{"formula": "Ca3V2Cu2P4", "sg": "P-3m1", "xc": "DFT (r2SCAN)", "mean atomic volume [Å³/atom]": 18}
{"formula": "BaLa2CuO5", "sg": "I4/mcm", "xc": "DFT (r2SCAN)", "mean atomic volume [Å³/atom]": 15}
{"formula": "Pt2Ga", "sg": "Pmma", "xc": "DFT (r2SCAN)", "mean atomic volume [Å³/atom]": 15, "experimental value": "volume 14.67 Å³/atom (diffraction)"}
{"formula": "Sc3NiPt2Sn3", "sg": "P-62m", "xc": "DFT (r2SCAN)", "mean atomic volume [Å³/atom]": 19}